DFT results

[r2SCAN] zircon-type ScAsO4 in I41/amd: dE_g/dP = 34.1 meV/GPa, computed bandgap volume deformation potential αV = -5.38 eV, computed volume deformation potential of the minimum direct band gap = -5.38 eV, B = 158 GPa
[r2SCAN+rVV10] KLi2O3H3 in P2_1/m, #11: dE_g/dP = 154 meV/GPa, computed bandgap volume deformation potential αV = -6.00 eV, computed volume deformation potential of the minimum direct band gap = -6.00 eV, B = 38.9 GPa
[r2SCAN] ordered GaAs0.75P0.25 in P-43m, #215: dE_g/dP = 106 meV/GPa, computed bandgap volume deformation potential αV = -8.06 eV, computed volume deformation potential of the minimum direct band gap = -8.06 eV, B = 76.1 GPa
[r2SCAN] Na3P3O6N3H3·H2O in C2, #5: dE_g/dP = 93.9 meV/GPa, computed bandgap volume deformation potential αV = -3.78 eV, computed volume deformation potential of the minimum direct band gap = -4.15 eV, B = 40.2 GPa
[r2SCAN+rVV10] MoWTeSe3 in P3m1, #156: dE_g/dP = 19.9 meV/GPa, computed bandgap volume deformation potential αV = -0.76 eV, computed volume deformation potential of the minimum direct band gap = -1.97 eV, B = 38.0 GPa
[r2SCAN+U] CaZn2MnF8 in I-4: dE_g/dP = -2.5 meV/GPa, computed bandgap volume deformation potential αV = 0.21 eV, computed volume deformation potential of the minimum direct band gap = 0.55 eV, d(log moment)/d(log volume) = 0.00, B = 84.8 GPa
[r2SCAN+U] W2TiAlO8 in P-1, #2: dE_g/dP = -14.6 meV/GPa, computed bandgap volume deformation potential αV = 3.37 eV, computed volume deformation potential of the minimum direct band gap = 2.18 eV, d(log moment)/d(log volume) = 0.47, B = 231 GPa
[r2SCAN+U] Ba3Cr(BO3)3 in R-3: dE_g/dP = 28.3 meV/GPa, computed bandgap volume deformation potential αV = -2.64 eV, computed volume deformation potential of the minimum direct band gap = -2.40 eV, d(log moment)/d(log volume) = 0.08, B = 93.2 GPa
[r2SCAN+rVV10] CsEuAsS3 in P21/c: dE_g/dP = -39.8 meV/GPa, computed bandgap volume deformation potential αV = 1.02 eV, computed volume deformation potential of the minimum direct band gap = 0.75 eV, d(log moment)/d(log volume) = 0.01, B = 25.6 GPa
[r2SCAN] BiLuBa2O6 in R-3, #148: dE_g/dP = 47.3 meV/GPa, computed bandgap volume deformation potential αV = -6.26 eV, B = 132 GPa
[r2SCAN] Gd(SO4)F in Pnma: dE_g/dP = 78.0 meV/GPa, computed bandgap volume deformation potential αV = -8.05 eV, computed volume deformation potential of the minimum direct band gap = -8.05 eV, d(log moment)/d(log volume) = 0.01, B = 103 GPa
[r2SCAN] Ni2In-type CaH2: dE_g/dP = 6.5 meV/GPa, computed bandgap volume deformation potential αV = -0.31 eV, computed volume deformation potential of the minimum direct band gap = 1.22 eV, B = 47.1 GPa
[r2SCAN+U] PdNiO3 in R-3, #148: dE_g/dP = 5.5 meV/GPa, computed bandgap volume deformation potential αV = -1.09 eV, computed volume deformation potential of the minimum direct band gap = -0.84 eV, d(log moment)/d(log volume) = 0.07, B = 199 GPa
[r2SCAN+U] MoInMgO4 in Imma, #74: dE_g/dP = 24.1 meV/GPa, computed bandgap volume deformation potential αV = -3.62 eV, computed volume deformation potential of the minimum direct band gap = -3.83 eV, d(log moment)/d(log volume) = 0.29, B = 150 GPa
[r2SCAN+rVV10] P-WCu2S4: dE_g/dP = -85.5 meV/GPa, computed bandgap volume deformation potential αV = 1.97 eV, computed volume deformation potential of the minimum direct band gap = 0.92 eV, B = 23.0 GPa
[r2SCAN+U] CrAgO2F2 in P2_1/m, #11: dE_g/dP = -2.4 meV/GPa, computed bandgap volume deformation potential αV = 0.17 eV, computed volume deformation potential of the minimum direct band gap = 0.17 eV, d(log moment)/d(log volume) = -1.55, B = 70.7 GPa
[r2SCAN+rVV10] C15H13BrN2 in P-1, #2: dE_g/dP = -118 meV/GPa, computed bandgap volume deformation potential αV = 1.24 eV, computed volume deformation potential of the minimum direct band gap = 1.17 eV, B = 10.5 GPa
[r2SCAN] KH2PO4 in P2_1/c, #14: dE_g/dP = 165 meV/GPa, computed bandgap volume deformation potential αV = -4.19 eV, computed volume deformation potential of the minimum direct band gap = -4.08 eV, B = 25.4 GPa [lab value: KH2PO4 (tetragonal, I-42d): bulk modulus 27 GPa (298 K, Reuss value from single-crystal elastic constants)]
[r2SCAN] Al2MgCa2Si3O12 in P1, #1: dE_g/dP = 57.2 meV/GPa, computed bandgap volume deformation potential αV = -7.52 eV, computed volume deformation potential of the minimum direct band gap = -7.67 eV, B = 131 GPa
[r2SCAN+rVV10] C12H13CdNO6S2 in P2_1, #4: dE_g/dP = -161 meV/GPa, computed bandgap volume deformation potential αV = 2.31 eV, computed volume deformation potential of the minimum direct band gap = 2.31 eV, B = 14.3 GPa
[r2SCAN] In3AuO6 in P-1, #2: dE_g/dP = 36.4 meV/GPa, computed bandgap volume deformation potential αV = -6.06 eV, computed volume deformation potential of the minimum direct band gap = -6.29 eV, B = 166 GPa
[r2SCAN+U] Fe2Cs7O8 in P2_1/c, #14: dE_g/dP = -9.4 meV/GPa, computed bandgap volume deformation potential αV = 0.24 eV, computed volume deformation potential of the minimum direct band gap = 0.24 eV, d(log moment)/d(log volume) = 0.09, B = 25.9 GPa
[r2SCAN] ThCu2Ba2S5 in C2/m, #12: dE_g/dP = -61.2 meV/GPa, computed bandgap volume deformation potential αV = 3.19 eV, computed volume deformation potential of the minimum direct band gap = 2.68 eV, B = 52.1 GPa
[r2SCAN] NaH3Se2O6 in P2_1/c, #14: dE_g/dP = -37.8 meV/GPa, computed bandgap volume deformation potential αV = 0.74 eV, computed volume deformation potential of the minimum direct band gap = 0.08 eV, B = 19.5 GPa
[r2SCAN+rVV10] AgRb3Se2 in R-3c, #167: dE_g/dP = 103 meV/GPa, computed bandgap volume deformation potential αV = -1.86 eV, computed volume deformation potential of the minimum direct band gap = -1.86 eV, B = 18.0 GPa
[r2SCAN+U] VO2 in P-1, #2: dE_g/dP = 1.8 meV/GPa, computed bandgap volume deformation potential αV = -0.16 eV, computed volume deformation potential of the minimum direct band gap = 0.48 eV, d(log moment)/d(log volume) = 0.16, B = 88.0 GPa [lab value: VO2 (monoclinic M1, P21/c): bulk modulus 213 GPa (300 K, high-pressure powder XRD)]
[r2SCAN+rVV10] C9H15N3O in P-1, #2: dE_g/dP = -92.1 meV/GPa, computed bandgap volume deformation potential αV = 1.07 eV, computed volume deformation potential of the minimum direct band gap = 0.73 eV, B = 11.7 GPa
[r2SCAN+rVV10] CuRbCl2 in R-3m, #166: dE_g/dP = 73.6 meV/GPa, computed bandgap volume deformation potential αV = -0.72 eV, computed volume deformation potential of the minimum direct band gap = -0.75 eV, B = 9.7 GPa
[r2SCAN] AlInZnO4 in Cmcm, #63: dE_g/dP = 34.3 meV/GPa, computed bandgap volume deformation potential αV = -5.91 eV, computed volume deformation potential of the minimum direct band gap = -6.20 eV, B = 172 GPa
[r2SCAN] Cu2BaS2 in I4_1/amd, #141: dE_g/dP = -23.5 meV/GPa, computed bandgap volume deformation potential αV = 0.95 eV, computed volume deformation potential of the minimum direct band gap = 1.11 eV, B = 40.5 GPa
[r2SCAN+U] β-CrPO4: dE_g/dP = 29.9 meV/GPa, computed bandgap volume deformation potential αV = -3.73 eV, computed volume deformation potential of the minimum direct band gap = -4.02 eV, d(log moment)/d(log volume) = 0.13, B = 125 GPa
[r2SCAN+rVV10] PdS2O6F2 in P-3, #147: dE_g/dP = -8.3 meV/GPa, computed bandgap volume deformation potential αV = 0.19 eV, computed volume deformation potential of the minimum direct band gap = -0.62 eV, d(log moment)/d(log volume) = 0.00, B = 23.3 GPa